DFT results

- Ru2SbAsS2 in P21: GGA-PBEsol me* 0.92 mₑ
- Sn2Pb2GeSTe4 in Imm2: r²SCAN (remark: doubtful) me* 0.17 mₑ
- Sn4SeSTe2 in Pm: GGA-PBEsol me* 0.16 mₑ
- Rb3K3Cd6As4P2 in C2/m: HLE17 me* 0.04 mₑ
- bismuth oxyselenide (Bi2O2Se) in C2/c: BEEF-vdW me* 0.34 mₑ; vs observed: Bi2O2Se (I4/mmm): electron mass = 0.13 m_e (in the basal plane, Shubnikov-de Haas oscillations)
- Ge2AlTaO6 in R3: LDA (VWN) me* 1.70 mₑ
- ordered Ba2PdTe0.5S0.5 in Imma: r²SCAN me* 0.63 mₑ
- Ba3SrCa2O6 in P-62m: r²SCAN me* 0.66 mₑ
- In4AlBP4As2 in P1: r²SCAN me* 0.10 mₑ
- PtI2Br in C2/c: r²SCAN me* 0.43 mₑ
- CuAsO2 in C2: GGA-PBEsol (remark: doubtful: two programs disagree under PBEsol) me* 0.44 mₑ
- MgZnSi2Sb2As2 in C2: LDA me* 0.07 mₑ
- NaTaBr6 in C2/m, sheet, 2-layer slab: r2SCAN+D3(BJ) (remark: doubtful) me* 1.67 mₑ
- MgBi2Te4 in R-3m, sheet, 1-layer-thick film: r2SCAN+rVV10 (remark: doubtful) me* 0.12 mₑ
- Mg4TeSeCl4 in C2/m: r2SCAN+D4 me* 0.45 mₑ
- SnO in Pca21, sheet, 2 layers: rVV10 (remark: doubtful) me* 0.65 mₑ
- NaLiWO4 in R3: GGA-PBEsol (remark: doubtful: the cell isn't fully relaxed) me* 0.73 mₑ
- strontium magnesium pyrophosphate (SrMgP2O7) in C2: AM05 me* 0.47 mₑ
- Mg2CdHgTe2Se2 in P1: GGA-PBEsol me* 0.11 mₑ
- magnesium germanium nitride (MgGeN2) in P21/c: r2SCAN-L me* 0.27 mₑ
- ordered Bi2Te1.5S1.5 in Pmn21: r2SCAN+D3(BJ) me* 0.29 mₑ
- cobalt trichloride (CoCl3) in R-3: HSE06 (remark: doubtful) me* 2.63 mₑ
- SrGeN2 in P21/c: optB88-vdW me* 0.31 mₑ
- BaSb2Ga2O7 in R32: GGA-PBEsol me* 0.94 mₑ
- InSbS in C2/m, sheet, 2-layer slab: LDA me* 0.18 mₑ
- FrCrSe2 in R3m: r²SCAN me* 0.43 mₑ
- LiH2N in C2/c, sheet, 1-layer-thick film: HISS me* 0.77 mₑ
- LiScTi2O6 in Pmc21: r²SCAN me* 2.60 mₑ
- Sn3Pt2S10 in C2/m, sheet, 1-layer-thick film: LDA (remark: doubtful) me* 0.55 mₑ
- NaAg3ZrSe4 in P-43m: r2SCAN+rVV10 me* 0.29 mₑ
- ordered HfS1.5Se0.5 in Pm: rVV10 (remark: doubtful) me* 0.60 mₑ
- In4Nb2VPO16 in Imm2: r²SCAN me* 1.21 mₑ